{"compound": "(11-20)-oriented trigonal In2NP surface", "space_group": "P3m1, #156", "system": "7.8 Å film", "method": "PET-OMAD-S (machine-learned potential)", "surface formation energy [J/m^2]": 0.50}
{"compound": "monoclinic tellurium (Te)", "space_group": "C2, #5", "method": "LDA", "volume [Å^3/atom]": 30.9, "measured": "Te (P3121): volume 34.00 Å³/atom (diffraction)"}
{"compound": "Ca2SnGe", "system": "(010) film, about 9 Å thick (on the ordered crystal's own axes), with Ba for the outermost Ca", "method": "optB88-vdW", "vacuum work function [eV]": 2.98}
{"compound": "cubic Ba2TiSnO6", "space_group": "Fm-3m, #225", "method": "rigid-ion Morse (force field)", "volume [Å^3/atom]": 13.4}
{"compound": "tetragonal ReMoO6", "space_group": "P4mm, #99", "system": "vanadium replacing Mo, 1 in 4", "method": "GGA-PBE", "a [Å]": 5.297, "c-axis length [Å]": 3.933, "average distance from the dopant site to its 6 nearest neighbors [Å]": 1.920, "lattice volume change on a per-atom basis [%]": 0.179}
{"compound": "BAlN2", "space_group": "Pmn21", "system": "(100) surface, 12.7 Å film", "method": "r2SCAN+rVV10", "theoretical direct band gap [eV]": 3.157}
{"compound": "Ruddlesden-Popper Ba2SnO4", "space_group": "I4/mmm", "method": "LDA", "volume [Å^3/atom]": 16.0, "measured": "volume 16.17 Å³/atom (diffraction)"}
{"compound": "rhombohedral scandium oxide (Sc2O3)", "space_group": "R-3c, #167", "system": "(0001) surface plane, 9.6 Å film", "method": "GGA-PBEsol", "theoretical bandgap [eV]": 4.11, "measured": "bulk Sc2O3 (cubic, Ia-3): band gap 6.0 eV"}
{"compound": "monoclinic ordered Hg0.125Zn0.875Te", "space_group": "Pm", "system": "B atom occupying a Zn lattice site (site 7 of 7), 7.14% B substitution", "method": "GGA-PBEsol", "a [Å]": 7.464, "length of lattice vector b [Å]": 4.326, "c-axis length [Å]": 14.24, "average distance from the dopant site to its 4 nearest neighbors [Å]": 2.390, "lattice volume change on a per-atom basis [%]": -1.599}
{"compound": "(100)-oriented tetragonal Ga2AlNAs2 surface", "space_group": "I-4m2, #119", "system": "7.5 Å film", "method": "LDA", "remark": "doubtful: it includes the strain energy of another functional's geometry", "surface formation energy [J/m^2]": 0.83}
{"compound": "1T-titanium diselenide", "method": "PET-OMAD-S (machine-learned potential)", "remark": "doubtful: it includes the strain energy of another functional's geometry", "formation energy [eV atom⁻¹]": -1.14}
{"compound": "(100)-oriented orthorhombic Au3Bi surface", "space_group": "Pmmn, #59", "system": "11.6 Å film", "method": "PET-MAD-S 1.6 (machine-learned potential)", "surface formation energy [J/m^2]": 0.85}
{"compound": "LiAgNb2Te6", "space_group": "C2/m", "method": "PET-OMat-S (machine-learned potential)", "volume [Å^3/atom]": 26.3}
{"compound": "monoclinic Mg2SnSiN4", "space_group": "Pc, #7", "method": "PET-OMAD-S (machine-learned potential)", "bulk modulus B [GPa]": 145}
{"compound": "Sn3SSe5", "space_group": "P31m", "system": "sheet, 1 layer", "method": "PBE0@PBE", "remark": "doubtful", "electron affinity χ [eV]": 4.71}
{"compound": "trigonal NiTeSe", "space_group": "P3m1, #156", "method": "GGA-PBEsol", "formation energy [eV atom⁻¹]": -0.30}
{"compound": "ScGe2SbS5", "space_group": "P3m1", "system": "sheet, 1 layer", "method": "revTPSS", "effective mass of electrons [m₀]": 0.97}
{"compound": "SiGeC2", "space_group": "P31m", "method": "revPBE", "remark": "doubtful: it includes the strain energy of another functional's geometry", "formation energy [eV atom⁻¹]": 0.31}
{"compound": "brucite H2MgO2", "method": "HSE06@PBE", "theoretical bandgap [eV]": 6.40}
{"compound": "(11-20)-oriented trigonal Si3GeSn2 surface", "space_group": "P3m1, #156", "system": "8.3 Å film, hydrogen-capped", "method": "PBE+D3", "remark": "doubtful: it includes the strain energy of another functional's geometry", "surface energy referenced to the bulk and molecular H2 [J/m^2]": 0.302}
{"compound": "(0001)-oriented hexagonal Sr3GaN3 surface", "space_group": "P63/m, #176", "system": "8.1 Å film", "method": "PET-OMat-S (machine-learned potential)", "surface formation energy [J/m^2]": 0.47}
{"compound": "B2 CoGa", "method": "r2SCAN+rVV10", "N(E) within ~0.4 eV of EF [states/eV per atom]": 0.533}
{"compound": "hexagonal molybdenum phosphide (MoP)", "space_group": "P63/mmc, #194", "system": "(11-20) surface plane, 12.9 Å film", "method": "GGA-PBE", "surface formation energy [J/m^2]": 1.68}
{"compound": "hexagonal ZrScHg6", "space_group": "P-6m2, #187", "system": "neutral Zr antisite on the Hg site (Zr_Hg) (site 1 of 2), 24-atom cell", "method": "r²SCAN", "mean radial displacement of the defect's first coordination shell (positive outward) [Å]": -0.020, "maximum displacement of a host atom from its unrelaxed position [Å]": 0.188}